DFT results

Crystal; Symmetry; System; Method; Volume [Å³ per atom]; measured
Ni7Al; #139; (100) plane strained biaxially by +0.75%; r2SCAN; 10.8; -
Pb3SnSe4; P4/mmm; -; GFN1-xTB (tight binding); 25.0; -
WOF3; #63; -; optB88-vdW; 12.7; -
ordered Mg0.25Cd0.75S; #160; -; mBEEF; 25.0; -
gallium niobate (GaNbO4); #82; uniaxial strain ∥ [110]: -1%; WC; 23.7; unstrained GaNbO4 (C2): volume = 12.59 Å³/atom (diffraction)
Sc2Ru3In; #65; -; HSE06; 16.2; -
Li3LaAs2; P-3m1; -; HSE06; 19.1; -
AuAlS2; I-42d; -; PBEsol+D3; 20.1; -
LuHAt2; P63/mmc; at 4 GPa; PET-MAD-S 1.6+D3(BJ) (machine-learned potential); 24.5; -
Nb3Cu; #223; -; MS2; 16.3; -
Be2Zn3S2Te3; #160; -; PET-OMat-S (machine-learned potential); 23.2; -
Fr2Na3Br2Cl3; #8; -; OFR2; 31.4; -